Relaxed structures from a DFT study of La on Hf's site in HfZrO4 (Cmmm)

They can include metastable forms and reference structures, such as a clean host or a free molecule. Learned potentials proposed many of the starting structures, and made any amorphous part.

A periodic cell (Hf11LaO48Zr12, charge +1), relaxed in r2SCAN with forces of up to 0.15 eV/Å left:
72
Lattice="6.855 -6.8707 0 -6.855 -6.8707 0 0 0 -9.7154" pbc="T T T"
O -1.309 -10.308 -9.708
Hf 3.475 -10.253 -9.707
Hf -3.357 -10.225 -9.686
Hf -0.021 -7.087 -9.67
O -2.048 -6.889 -9.704
O 2.003 -6.852 -9.706
O 1.359 -3.245 -9.663
O -0.007 -12.453 -8.089
Zr 0.072 -10.422 -8.092
O 3.463 -8.965 -8.062
O -3.39 -8.941 -8.059
Zr -3.407 -6.822 -8.08
Zr 3.37 -6.827 -8.093
O -0.028 -5.604 -8.135
O -3.326 -4.709 -8.099
O 3.406 -4.71 -8.114
O 0 -8.253 -8.011
Zr -0.074 -3.533 -8.04
O -0.027 -1.493 -7.81
O 1.387 -10.356 -6.45
Hf -3.379 -10.292 -6.48
O -1.322 -10.33 -6.487
O -4.772 -6.78 -6.474
Hf -0.032 -6.829 -6.461
O 2.035 -6.809 -6.456
O 4.735 -6.811 -6.48
Hf 6.828 -6.847 -6.529
O 1.378 -3.526 -6.481
O -2.093 -6.834 -6.422
O -1.313 -3.528 -6.386
Hf -3.391 -3.425 -6.442
O -0.021 -12.385 -4.899
Zr -0.015 -10.266 -4.888
O -3.463 -8.957 -4.863
O 3.456 -8.944 -4.858
O -0.006 -8.203 -4.891
Zr 3.401 -6.81 -4.866
Zr 0.165 -3.408 -4.9
O 0.027 -1.329 -4.913
Zr -3.478 -6.833 -4.84
O -0.049 -5.521 -4.774
O 3.439 -4.712 -4.846
O -3.35 -4.701 -4.75
Hf -0.063 -13.659 -3.41
O 1.351 -10.273 -3.252
Hf -0.032 -6.971 -3.252
O -2.091 -6.909 -3.265
O 2.03 -6.879 -3.264
Hf -3.376 -10.251 -3.235
O -1.329 -10.306 -3.246
Hf 3.326 -10.185 -3.209
O -4.828 -6.904 -3.186
O 4.713 -6.767 -3.244
O 1.39 -3.503 -3.22
O -1.206 -2.951 -3.021
O -0.54 -1.826 -2.286
O -0.009 -12.453 -1.788
O -3.306 -4.685 -1.655
Zr 0.011 -10.422 -1.61
O -3.399 -8.942 -1.616
O 3.371 -8.923 -1.586
O -0.004 -8.281 -1.633
Zr -3.375 -6.806 -1.611
Zr 3.339 -6.798 -1.618
O -0.052 -5.671 -1.604
O 3.314 -4.687 -1.581
Zr 0.236 -3.74 -1.535
La -0.026 -0.432 -0.118
O 1.389 -10.342 -0.009
O -4.627 -6.827 -0.006
O 4.592 -6.828 -0.013
O -1.259 -3.343 -0.039

A periodic cell (Hf23LaO96Zr24, charge +1), relaxed in r2SCAN:
144
Lattice="-13.71 0 0 -6.855 -6.8707 9.7154 -6.855 6.8707 9.7154" pbc="T T T"
Zr -10.264 0.017 1.631
Zr -3.467 0.012 1.627
Hf -6.86 0.045 3.234
O -15.807 0.013 3.25
Hf -13.707 -0.005 3.291
O -11.601 0.047 3.275
O -8.918 0.02 3.264
O -4.793 0.025 3.276
Zr -6.848 -3.415 4.842
O -17.113 -2.127 4.849
O -10.281 -2.097 4.846
O -6.845 -1.336 4.818
Zr -13.708 3.418 4.839
Zr -13.68 -3.454 4.886
O -13.702 -1.354 4.924
Zr -17.12 -0.007 4.858
Zr -10.266 0.022 4.869
O -13.707 1.323 4.92
O -6.897 1.342 4.926
O -17.113 2.107 4.858
O -10.139 2.161 4.945
O -8.191 -3.45 6.448
O -15.049 -3.467 6.484
O -12.347 -3.454 6.489
O -5.504 -3.456 6.45
Hf -17.13 -3.441 6.474
Hf -10.265 -3.404 6.471
O -8.915 -0.055 6.489
Hf -6.848 -0.126 6.466
O -15.791 0.011 6.499
Hf -13.701 -0.014 6.488
O -11.612 0.031 6.493
O -4.778 -0.022 6.479
O -5.47 3.338 6.476
Hf -17.087 3.421 6.479
O -15.033 3.414 6.493
O -12.343 3.453 6.483
Hf -10.367 3.524 6.5
O -8.05 3.916 6.671
O -7.375 5.037 7.398
O -13.717 -5.561 8.086
O -17.126 -4.762 8.086
O -10.295 -4.73 8.082
Zr -6.85 -3.591 8.079
Zr -13.696 -3.454 8.087
O -17.135 -2.123 8.099
O -10.268 -2.1 8.102
O -6.843 -1.432 8.078
O -13.7 -1.337 8.099
Zr -17.141 -0.015 8.097
Zr -10.261 0.015 8.097
O -6.875 1.183 8.118
O -13.698 1.334 8.094
O -17.214 2.12 8.137
O -10.157 2.155 8.066
Zr -13.691 3.441 8.115
O -17.11 4.751 8.083
O -10.311 4.795 8.115
O -13.715 5.537 8.092
Zr -6.622 3.124 8.179
O -11.677 -6.854 9.721
O -9.103 -6.848 9.704
O -19.207 -3.51 9.701
O -15.051 -3.454 9.702
O -12.354 -3.45 9.715
O -8.179 -3.507 9.713
Hf -17.133 -3.442 9.717
Hf -10.264 -3.429 9.715
O -18.497 -0.055 9.71
O -8.921 -0.053 9.715
O -15.79 0.007 9.703
Hf -13.702 0.008 9.673
O -11.615 0.024 9.704
O -12.317 3.436 9.709
Hf -17.067 3.474 9.735
O -15.024 3.457 9.717
Hf -10.222 3.463 9.715
O -8.101 3.526 9.687
La -6.886 6.414 9.651
O -18.346 6.853 9.71
O -15.762 6.864 9.72
Hf -13.718 6.859 9.71
Hf -20.568 -0.228 9.753
O -19.196 3.614 9.753
O -13.716 -5.541 11.33
O -10.284 -4.752 11.337
O -17.097 -4.748 11.35
Zr -20.521 -3.598 11.327
Zr -13.724 -3.448 11.289
O -17.116 -2.122 11.342
O -10.261 -2.117 11.336
O -13.709 -1.337 11.278
Zr -17.144 0 11.322
Zr -10.268 -0.003 11.331
O -20.568 1.228 11.288
O -13.705 1.335 11.281
O -17.148 2.121 11.307
O -10.219 2.115 11.306
Zr -13.664 3.452 11.342
O -20.557 -5.624 11.413
O -20.562 -1.425 11.382
Zr -20.595 3.314 11.428
O -17.108 4.768 11.36
O -10.249 4.752 11.353
O -13.698 5.557 11.359
O -20.569 5.36 11.676
Hf -13.723 -0.014 12.84
O -12.329 -3.459 12.924
Hf -10.222 -3.449 12.946
O -18.498 -0.003 12.927
O -15.8 0.011 12.929
O -11.638 0.008 12.916
O -15.038 3.422 12.933
O -12.344 3.42 12.946
O -21.884 -3.473 12.956
O -19.178 -3.496 12.983
Hf -17.093 -3.434 12.972
O -15.005 -3.444 12.973
O -22.662 -0.021 12.971
Hf -20.579 -0.043 12.964
O -21.914 3.309 13.005
O -19.2 3.327 12.981
Hf -17.125 3.433 12.954
Hf -10.271 3.411 12.961
O -13.684 -1.339 14.44
Zr -13.562 -3.431 14.491
O -13.718 1.326 14.461
O -17.117 -2.093 14.573
O -10.3 -2.135 14.574
O -20.568 -1.355 14.575
Zr -17.171 0.034 14.553
Zr -10.333 -0.017 14.572
O -20.559 1.29 14.57
O -17.128 2.129 14.575
O -10.322 2.09 14.585
Hf -13.767 0.065 15.98
O -22.661 -0.01 16.149
O -15.838 0.062 16.149
O -11.685 -0.095 16.217
Hf -20.589 -0.007 16.181
O -18.519 -0.015 16.158
O -13.72 1.232 17.625
Zr -23.95 0.01 17.812
Zr -17.209 0.054 17.802

A periodic cell (Hf11LaO48Zr12, charge +1), relaxed in HSE06 with forces of up to 0.41 eV/Å left:
72
Lattice="6.855 -6.8707 0 -6.855 -6.8707 0 0 0 -9.7154" pbc="T T T"
O -1.297 -10.314 -9.709
Hf 3.475 -10.257 -9.708
Hf -3.353 -10.229 -9.691
Hf -0.021 -7.086 -9.671
O -2.06 -6.887 -9.706
O 2.016 -6.854 -9.706
O 1.351 -3.246 -9.67
O -0.003 -12.447 -8.093
Zr 0.071 -10.42 -8.092
O 3.459 -8.961 -8.064
O -3.392 -8.938 -8.062
Zr -3.408 -6.826 -8.084
Zr 3.372 -6.829 -8.094
O -0.023 -5.59 -8.137
O -3.334 -4.72 -8.099
O 3.407 -4.719 -8.113
O 0.002 -8.256 -8.013
Zr -0.067 -3.525 -8.042
O -0.024 -1.487 -7.831
O 1.374 -10.352 -6.453
Hf -3.379 -10.292 -6.479
O -1.31 -10.33 -6.487
O -4.758 -6.787 -6.476
Hf -0.031 -6.823 -6.463
O 2.048 -6.814 -6.457
O 4.725 -6.815 -6.481
Hf 6.831 -6.848 -6.525
O 1.365 -3.52 -6.473
O -2.103 -6.837 -6.427
O -1.298 -3.522 -6.392
Hf -3.392 -3.426 -6.443
O -0.02 -12.378 -4.896
Zr -0.016 -10.266 -4.89
O -3.464 -8.952 -4.862
O 3.458 -8.94 -4.857
O -0.006 -8.209 -4.891
Zr 3.401 -6.811 -4.866
Zr 0.163 -3.407 -4.899
O 0.031 -1.336 -4.909
Zr -3.472 -6.835 -4.842
O -0.048 -5.513 -4.774
O -3.358 -4.71 -4.756
O 3.439 -4.721 -4.847
Hf -0.058 -13.653 -3.406
O 1.336 -10.276 -3.253
Hf -0.029 -6.968 -3.252
O -2.1 -6.903 -3.262
O 2.043 -6.878 -3.263
Hf -3.379 -10.253 -3.233
O -1.319 -10.306 -3.247
Hf 3.315 -10.19 -3.211
O -4.813 -6.897 -3.19
O 4.707 -6.769 -3.244
O 1.374 -3.507 -3.217
O -1.191 -2.941 -3.005
O -0.54 -1.836 -2.28
O -0.007 -12.448 -1.772
O -3.313 -4.695 -1.655
Zr 0.009 -10.419 -1.609
O -3.401 -8.938 -1.617
O 3.368 -8.919 -1.588
O -0.004 -8.285 -1.633
Zr -3.379 -6.811 -1.611
Zr 3.341 -6.801 -1.617
O -0.048 -5.657 -1.601
O 3.316 -4.699 -1.584
Zr 0.232 -3.731 -1.529
La -0.03 -0.41 -0.111
O 1.376 -10.343 -0.008
O -4.63 -6.836 -0.007
O 4.591 -6.837 -0.013
O -1.25 -3.347 -0.029

A periodic cell (Hf11LaO48Zr12, charge +1), relaxed in DD-RSH-CAM with forces of up to 0.25 eV/Å left:
72
Lattice="6.855 -6.8707 0 -6.855 -6.8707 0 0 0 -9.7154" pbc="T T T"
O -1.297 -10.317 -9.709
Hf -3.359 -10.239 -9.689
Hf -0.019 -7.061 -9.673
O -2.061 -6.881 -9.706
O 2.021 -6.855 -9.706
Hf -3.384 -3.392 -9.705
O 1.349 -3.275 -9.671
O 0 -12.431 -8.071
Zr 0.073 -10.405 -8.093
O 3.448 -8.968 -8.065
O -3.389 -8.945 -8.066
Zr -3.404 -6.83 -8.082
Zr 3.369 -6.837 -8.091
O -0.02 -5.588 -8.123
O -3.352 -4.724 -8.094
O 3.409 -4.725 -8.106
O -0.001 -8.244 -8.024
Zr -0.065 -3.518 -8.038
O -0.018 -1.487 -7.834
Hf -3.378 -10.292 -6.48
O -1.307 -10.319 -6.488
O 1.363 -10.337 -6.451
Hf 6.836 -6.858 -6.529
O -4.75 -6.802 -6.474
Hf -0.027 -6.827 -6.462
O 2.055 -6.824 -6.454
O 4.723 -6.828 -6.483
O 1.363 -3.51 -6.461
O -2.104 -6.84 -6.427
O -1.297 -3.516 -6.393
Hf -3.395 -3.428 -6.444
O -0.023 -12.382 -4.902
Zr -0.022 -10.262 -4.893
O -3.458 -8.959 -4.859
O 3.452 -8.948 -4.851
O -0.009 -8.206 -4.886
Zr 3.408 -6.817 -4.867
O 3.444 -4.726 -4.853
Zr 0.161 -3.406 -4.896
O 0.035 -1.331 -4.911
Zr -3.469 -6.84 -4.843
O -0.043 -5.516 -4.782
O -3.372 -4.712 -4.763
Hf -0.059 -13.65 -3.41
O -1.316 -10.3 -3.25
O 1.327 -10.27 -3.254
Hf -0.025 -6.96 -3.255
O -2.102 -6.896 -3.263
O 2.051 -6.882 -3.266
Hf -3.381 -10.266 -3.235
Hf 3.305 -10.197 -3.21
O -4.805 -6.895 -3.192
O 4.704 -6.778 -3.245
O 1.372 -3.513 -3.22
O -1.179 -2.925 -2.999
O -0.533 -1.837 -2.284
O -0.007 -12.426 -1.797
O -3.326 -4.697 -1.653
Zr 0 -10.398 -1.611
O -3.396 -8.947 -1.618
O 3.363 -8.928 -1.591
O -0.006 -8.27 -1.631
Zr -3.373 -6.818 -1.613
Zr 3.337 -6.809 -1.617
O -0.036 -5.654 -1.609
O 3.339 -4.705 -1.585
Zr 0.22 -3.724 -1.529
La -0.029 -0.36 -0.094
O 1.365 -10.341 -0.012
O -4.605 -6.849 -0.009
O 4.569 -6.848 -0.012
O -1.252 -3.368 -0.017
